DFT results

(101) Ba9Ga4 surface [I4/m], t_film = 10.4 Å / HSE / work function Φ 2.25 eV
thortveitite-type indium digermanate [C2/m], substitutional chromium impurity at the indium site, on 1 of 6 sublattice sites / HSE / calculated largest energy gap near the Fermi level 3.459 eV / calculated HOMO-LUMO gap 3.459 eV / net magnetic moment of the simulation cell (spin only) 3 Bohr magnetons / maximum site-projected spin moment 2.626 Bohr magnetons [expt.: undoped In2Ge2O7 (C2/m): band gap 4.43 eV]
PtSeTe [P3m1] / optB88-vdW / electronic density of states near the Fermi level (within about 0.4 eV) 0.379 states/eV per atom
GdSn2Zn [P4/nmm] / MACE-MPA-0 (machine-learned potential) / bulk elastic modulus 66 GPa
ordered InAs0.5Sb0.5 [Pmc21] / PET-OMat-S (machine-learned potential) / bulk elastic modulus 43 GPa
stishovite (silicon(IV) oxide) [P42/mnm], (100) surface, t_film = 8.4 Å / r²SCAN / calculated band gap 5.57 eV [expt.: bulk SiO2 (P42/mnm): optical gap 8.75 eV (single crystal, 290 K, optical absorption threshold)]
Ta4Nb3C7 [R-3m] / MACE-MPA-0 (machine-learned potential) / bulk elastic modulus 363 GPa
(11-20) AcCuF6 surface [R-3m], t_film = 7.1 Å / vdW-DF2 / E_vac − E_VBM 9.13 eV
RuTi3Zn2, thin film exposing the (101) face, film thickness ~9 Å, {310}-oriented with respect to the parent cubic axes, Nb in place of the outermost Ti / WC / magnetic moment 0.11 μB per atom
AgP2S6V, freestanding sheet / TASK (remark: not the ground state) / E_vac − E_VBM 6.14 eV
C15 NbCr2 [Fd-3m], Al substituting for Nb, 1 in 8 / GGA-PBEsol / electronic density of states near the Fermi level (within about 0.4 eV) 0.898 states/eV per atom
RuSn4Zn [I4/mcm], neutral zinc-on-tin antisite defect, supercell size: 24 atoms, reference: pure elements / HSE (remark: doubtful: it includes the strain energy of another functional's geometry) / formation energy E_f -0.09 eV
Br6Ca2Hg [C2/m], neutral bromine self-interstitial, supercell size: 27 atoms, reference: pure elements / HSE06+D3(BJ) (remark: doubtful: it includes the strain energy of another functional's geometry) / formation energy E_f 1.12 eV
GeHfO3 [R3m] / rev-vdW-DF2 / electron effective mass 0.68 mₑ
MgPdTi [P4/nmm], neutral vacancy on the magnesium sublattice, supercell size: 54 atoms, reference: pure elements / r²SCAN (remark: doubtful) / formation energy E_f 1.56 eV
MoVS4, neutral V-on-Mo antisite in a sheet, 36-atom cell / r2SCAN+SOC / work function Φ 6.14 eV
delta-AuSn [P63/mmc] / r2SCAN+SOC / electronic density of states near the Fermi level (within about 0.4 eV) 0.306 states/eV per atom
GaInSSe [C2/m], substitutional arsenic impurity at the sulfur site, on 1 of 6 sublattice sites / r2SCAN+D3(BJ) / substitution energy 2.05 eV
Ir3Ru3V2 [P-6m2], substitutional gold impurity at the iridium site, on 1 of 9 sublattice sites / r²SCAN / a-axis length 5.415 Å / lattice parameter c 4.310 Å / average bond length at the dopant site (12 nearest neighbors) 2.727 Å / volume change per atom 0.784 %
Pd2InSb [P21/c], (100) surface, 7.9 Å film / HSE / work function Φ 4.27 eV
Nb6AgHg3 [Amm2] / r²SCAN / bulk elastic modulus 133 GPa
(10-10) magnesium monosulfide surface [P63mc], t_film = 10.4 Å / HSE06@PBE / calculated band gap 1.48 eV
(101) Au2SiTe4 surface [I-42m], t_film = 5.2 Å / r²SCAN / mean NN distance 2.562 Å / z_max − z_min of the slab's atomic positions 4.072 Å / shortest interatomic distance 2.491 Å
Ca2Zn2SiGe [P-6m2], (11-20) surface, 6.3 Å film / r2SCAN+D3(BJ) / specific surface energy 1.45 J m-2